How well do first-principles methods describe Fe3S (I-4)?

Shear modulus: lab: 46 GPa (tetragonal, magnetic, powder, 300 K, NRIXS with equation of state) | calculated: r2SCAN meta-GGA 35.8 GPa
Density: lab: 7.033 g/cm³ (Cr3P type, 298 K); 7.05 g/cm³ (298 K) | calculated: r2SCAN meta-GGA 6.75 g/cm³; GGA-PBEsol 7.786 g/cm³
Lattice constant a: lab: 9.144 Å (Cr3P type, 298 K) | calculated: GGA-PBEsol 8.927 Å